| Formula | Space group | System | experiment | Functional | Remark | Result |
|---|---|---|---|---|---|---|
| Si2N2O | Cmc21 | vacancy of N, charge +2, spin 1/2, about C1 symmetry, nucleus: Si with 1 O at 1.62 Å and 3 N at 1.71 to 1.75 Å, 2.91 Å from the atom with the most spin | - | r2SCAN on HSE06 geometries | this charge is never the stable one | site spin magnetisation (Voronoi-cell integration) 0.006 electrons |
| amorphous SiO2 with 4.1 OH per nm² | - | band of the Si-O stretch of OH bonded to Si (mixed with the motion of the slab's own bonds; the lower in wavenumber of 2 such; one mode per cell) at the reacting site before the step O-SiHCl2* + H2O → O-SiHCl(OH)* + HCl (earlier: SiHCl3 binds at O-H and loses Cl as HCl), 1.5 nm² cell | - | rev-vdW-DF2 | one small patch, and a learned potential made the glass | mean internuclear distance r of the bonds taking part in the stretch 1.639 Å |
| aqueous-phase reaction between HF and GeHF(GeH3)2 forming GeHF2(GeH3) and GeH4 | - | un-ionized molecules at 1 M in pure water, without explicit solvation | - | ωB97M-V/C-PCM//B3LYP-D4 | checked against only a few measurements | free-energy change ΔG from reactants to products at 25 °C -38.4 kJ mol⁻¹ |
| amorphous indium gallium zinc oxide with an atomic ratio of In:Ga:Zn = 3:1:1 | - | In atom (bonded to 5 O; 3.06 Å from the defect) at an O vacancy holding one H (charge +1; as H on metal; the missing O was bonded to 2 In and 1 Zn; nearest metals In at 1.8 Å, Zn at 1.9 Å, In at 2.1 Å, In at 3.3 Å and Zn at 3.4 Å) | - | r²SCAN | not checked against measurements; a learned potential made the glass; includes a lasting rearrangement of the glass; without the cell's charged background, about 0.2 eV higher per unit of positive charge; with the core hole its sign may differ | ΔEB(In 1s, initial state) with respect to the pristine-film In average 0.14 eV; ΔEB(In 1s, initial state) with respect to the same site in the defect-free cell 0.18 eV |
| Mo(110), with half a layer of O in threefold hollows (2×1) | - | C atom (bonded to H, O and C, and to 2 Mo of the surface) of intact adsorbed MeCHO, coverage 0.89 per nm² | - | RPBE ΔSCF on r2SCAN+rVV10 geometries | - | C 1s BE (vs. EF, one-point calibration to experiment) 284.94 eV |
| NiAl | Pm-3m | (430) surface, unreconstructed, vicinal to (110), lowest-energy edge termination in PBEsol at midway chemical potentials, whose least coordinated atom is Al with 8 neighbours, with 0.5 more Al atoms per period than the crystal and its terraces would have | NiAl (Pm-3m): work function 4.8 eV (single crystal, (110) face) | LDA on rescaled PBEsol geometries | not checked against measurements | work function 4.73 eV |
| amorphous InGaZnO4 | - | O atom (bonded to 1 In, 1 Ga and 2 Zn; 3.45 Å from the defect) at an O vacancy holding one H (charge +1; as H on metal; the missing O was bonded to 2 In, 1 Ga and 1 Zn; nearest metals Ga at 1.7 Å, In at 2.4 Å, Zn at 2.6 Å, In at 2.8 Å and Zn at 3.2 Å) | - | HSE06 on r2SCAN geometries | such values missed their lab check; a learned potential made the glass; the sign means little, as η is near 1 | electric quadrupole coupling constant C_Q of the O-17 nucleus 3.36 MHz |
| the gas-phase dissociative electron attachment e⁻ + Zn(OMe)2 → Zn(OMe)⁻ + OCH3 | - | - | - | PBE0-D3(BJ)//ωB97X-D3(BJ) | not checked against measurements | thermochemical threshold Eth(0 K) 1.70 eV |